Simulation summary

BeV2F6 (space group P21)
functional: r2SCAN+U
volume per atom: 12 Å³/atom

B1 CsF
functional: r2SCAN meta-GGA
volume per atom: 27 Å³/atom
expt.: volume = 27.11 Å³/atom (diffraction)

W2Fe2Sr3O12 (space group R3)
functional: r2SCAN+U
volume per atom: 13 Å³/atom

Mn3Rb2F12 (space group C2/m)
functional: DFT (PBE)
volume per atom: 17 Å³/atom

PbS2O7 (space group C2/c)
functional: r2SCANh
volume per atom: 17 Å³/atom

Ca4PNCl2 (space group R-3m)
functional: r2SCAN+rVV10
volume per atom: 22 Å³/atom

quaternary Heusler SnRhCoMn (space group F-43m)
functional: r2SCAN meta-GGA
volume per atom: 14 Å³/atom

L21 SnFeCo2
functional: DFT (PBE)
volume per atom: 13 Å³/atom

Co3Nb2MgSb3 (space group P3m1)
functional: DFT (PBE)
volume per atom: 18 Å³/atom

OsSbTe (space group P21/c)
functional: r2SCAN meta-GGA
volume per atom: 22 Å³/atom

InRh2Ca2 (space group C2/c)
functional: r2SCAN meta-GGA
volume per atom: 22 Å³/atom

GaPd4Ca2Ge (space group Pmn21)
functional: DFT (PBEsol)
volume per atom: 18 Å³/atom